Simulation summary

When ordered Pb4MgTe2.5S0.5Se2 [Amm2] is calculated with DFT-PBEsol, the computed band gap is 0.2 eV.

When the (100) surface of CdAs2 [P21/c] (9.6 Å film) is calculated with hybrid DFT (HSE06), the computed band gap is 1.2 eV. When bulk CdAs2 (tetragonal, I4122) is measured, the band gap is 1.0 eV.

We ran vdW-DF3-opt2 on SrCa2Al [P4/mmm] and found that its computed band gap is 0.0 eV.

When the RbScTe2(11-20) surface [R-3m] (10.6 Å film) is calculated with DFT-PBEsol, the computed band gap is 0.9 eV.

When the RuZn3(1 0 0) surface [I4/mmm] (5.6 Å film) is calculated with DFT (r2SCAN), the computed band gap is 0.0 eV.

When ordered Mg0.5Zn0.5Au [Immm] is calculated with hybrid DFT (HSE06), the computed band gap is 0.0 eV.

When the SrAg2GeSi(1 0 0) surface [I4mm] (6.6 Å film) is calculated with HISS, the computed band gap is 0.0 eV.

We ran r²SCAN+SOC on the BaMgAuAg(11-20) surface [R3m] (7.1 Å film) and found that its computed band gap is 0.0 eV.

We ran HSE06+D3(BJ) on a two-dimensional (2D) nanosheet of BiSF [Pnma] (3 layers) and found that its computed band gap is 2.7 eV.

We ran HSE06+D3 on a sheet of Hf3Zr2S4Se6 [Cm] (2 layers) and found that its computed band gap is 1.3 eV.

When the ordered AlP0.6As0.4(0 1 0) surface [Cm] (5.9 Å film) is calculated with hybrid DFT (HSE06), the computed band gap is 1.0 eV.

We ran DFT (r2SCAN) on a (001) slab of Ti5WRu6 (about 13 Å thick ({110} on the underlying cubic axes), with Rh for the outermost Ru) and found that its computed band gap is 0.0 eV.

We ran hybrid DFT (HSE06) on Hf2TiRh3 [P4/mmm] and found that its computed band gap is 0.0 eV.

We ran HISS on the (100) surface of SrPd2InSi [P4/nmm] (4.3 Å film) and found that its computed band gap is 0.0 eV.

We ran hybrid DFT (HSE06) on the TaCoAl2(1 1 0) surface [P4/mmm] (12.0 Å film) and found that its computed band gap is 0.0 eV.

When ordered CuAlSTe0.25Se0.75 [Pm] is calculated with hybrid DFT (HSE06), the computed band gap is 0.8 eV.

We ran DFT (r2SCAN) on YRh2GaSi [P4/nmm] and found that its computed band gap is 0.0 eV.

We ran HSE06+D3 on a sheet of ZrS2 [R-3m] (5 layers) and found that its computed band gap is 1.8 eV. Experiment gives bulk ZrS2 (1T octahedral layered, P-3m1) a band gap of 1.68 eV.

We ran hybrid DFT (HSE06) on a (100) slab of Ti7Nb3 (about 13 Å thick (on the ordered crystal's own axes)) and found that its computed band gap is 0.0 eV.

When the SrCa2Ir(0 0 1) surface [Cmcm] (9.2 Å film) is calculated with hybrid DFT (HSE06), the computed band gap is 0.0 eV.

We ran SG4 on the Au2Ag2SnBi(1 0 0) surface [I4mm] (4.1 Å film) and found that its computed band gap is 0.0 eV.

We ran hybrid DFT (HSE06) on the (0001) surface of Co3Zn2Ge2 [R-3m] (12.9 Å film) and found that its computed band gap is 0.0 eV.

When AlP [P42/mnm] is calculated with r²SCAN+rVV10, the computed band gap is 2.1 eV. As measured, AlP (F-43m) has a band gap of 2.43 eV.

When the YRuSb2(1 0 1) surface [P4/nmm] (11.8 Å film) is calculated with DFT (r2SCAN), the computed band gap is 0.0 eV.

When CaPbGeO4 [Fdd2] is calculated with BEEF-vdW, the computed band gap is 3.2 eV.

When the (100) surface of LiInS2 [Pna21] (10.3 Å film) is calculated with r²SCAN+D3(BJ)-ATM, the computed band gap is 2.2 eV. Experimentally, bulk LiInS2 (Pna21) has a band gap of 3.56 eV (298 K).

When a two-dimensional (2D) nanosheet of TaMoReSe6 [Cm] (3 layers) is calculated with HSE12, the computed band gap is 1.4 eV.

We ran DFT (LDA) on ZrTaC2 [P4/nmm] and found that its computed band gap is 0.0 eV.

When the (010) surface of ZrTiGe2O8 [Cmm2] (9.8 Å film) is calculated with hybrid DFT (HSE06), the computed band gap is 3.0 eV.

We ran hybrid DFT (HSE06) on the W3GaAl3Ge2(0 0 1) surface [C2] (13.3 Å film) and found that its computed band gap is 0.0 eV.

When the (010) surface of ScPdAu4 [C2/m] (8.6 Å film) is calculated with r²SCAN+D3(BJ)-ATM, the computed band gap is 0.0 eV.

We ran HISS+SOC on a two-dimensional (2D) nanosheet of Li2SeI6 [R-3] (2 layers) and found that its computed band gap is 2.5 eV.